First-principles data

Compound & Space group & System & Theory & ΔEf [eV/atom] & experiment \\
\hline
copper nickel oxide (CuNi4O5) & I4/m, no. 87 & - & r²SCAN+U & -1.1 & - \\
Li7N2Cl & Cmcm, no. 63 & - & DFT-r2SCAN & -0.7 & - \\
copper gold iodide (CuAuI4) & C2/c, no. 15 & - & DFT-PBE & -0.1 & - \\
zirconium rhodium silicide (Zr4RhSi4) & C2/m, no. 12 & - & DFT-r2SCAN & -1.0 & - \\
In2AsP & P-4m2 & - & HSEsol & -0.3 & - \\
SrRu2GeB & F222, no. 22 & - & DFT-PBE & -0.3 & - \\
Tl2BaF8 & C2/m & - & DFT-r2SCAN & -2.7 & - \\
zinc indium tin nitride (ZnInSnN3) & Cm, no. 8 & - & DFT-r2SCAN & -0.1 & - \\
SbICl2F6 & P2/c, no. 13 & - & r²SCAN+D4 & -1.8 & - \\
Ca2FeO4 & P31m & - & r²SCAN+U & -2.5 & - \\
ThSiO4 & I41/amd & - & DFT-HSE06 & -3.5 & formation enthalpy = -2118 kJ/mol, or -3.658 eV per atom (by oxide melt solution calorimetry) \\
CsSbCl6 & F-43m & - & HSEsol & -1.2 & - \\
copper titanium tin sulfide (CuTiSnS4) & Imma, no. 74 & - & DFT-r2SCAN & -0.9 & - \\
Hf3(BO3)4 & R-3, no. 148 & - & DFT-PBE & -2.8 & - \\
Lu-Co compound LuCo5 & P6/mmm, no. 191 & - & DFT-r2SCAN & -0.1 & - \\
MgPtTeO6 & P312 & - & r²SCAN+rVV10 & -1.3 & - \\
Lu2OSe2 & P21/c & - & r²SCAN+rVV10 & -2.7 & - \\
Y2InGa2 & P4/mbm & - & DFT-r2SCAN & -0.8 & - \\
Li2CdGe & I4/mmm & - & DFT-r2SCAN & -0.3 & - \\
D022-Mn3Ga & I4/mmm & - & DFT-PBE & -0.1 & - \\
sodium vanadium selenide (NaVSe2) & R-3m, no. 166 & - & r²SCAN+rVV10 & -1.1 & - \\
barium bismuth scandium oxide (Ba2BiScO6) & R-3, no. 148 & no spin & DFT-PBE & -2.4 & - \\
ruthenium rhodium boride (RuRh6B3) & P63mc, no. 186 & no spin & DFT-r2SCAN & -0.2 & - \\
Na2BaW2O8 & P-3 & - & DFT-r2SCAN & -2.5 & - \\
β-lutetium disilicate & - & - & PBE0 & -3.4 & - \\
Ho3Au2 & P4/mbm & - & DFT-r2SCAN & -0.8 & - \\
rubidium radium bromide (RbRaBr3) & Pnma, no. 62 & - & DFT-r2SCAN & -2.3 & - \\
Zr-Cu-Be compound ZrCu2Be3 & Cmmm, no. 65 & - & DFT-r2SCAN & -0.2 & - \\
lanthanum lutetium yttrium oxide (La2LuYO6) & P21/c, no. 14 & - & DFT-PBE & -3.5 & - \\
Cu2ZnSiS4 & Pmn21 & - & DFT-PBEsol & -0.6 & - \\
Au12Se2S5 & P2 & - & r²SCAN+D4 & 0.0 & - \\
barium silicide (BaSi2) & I41/amd, no. 141 & no spin & DFT-r2SCAN & -0.4 & BaSi2 (Pnma): formation enthalpy = -140 kJ/mol (powder, Knudsen effusion vapour pressures) \\